[PBE+D3] SiF4 [I-43m], parts: molecules: volume in PBE+D3 = 16.86 Å³ per atom, lattice energy in PBE+D3 = 28.6 kJ/mol, lattice energy in PBE+D3, without its dispersion term = 7.5 kJ/mol; vs measured: volume 15.83 Å³/atom (diffraction)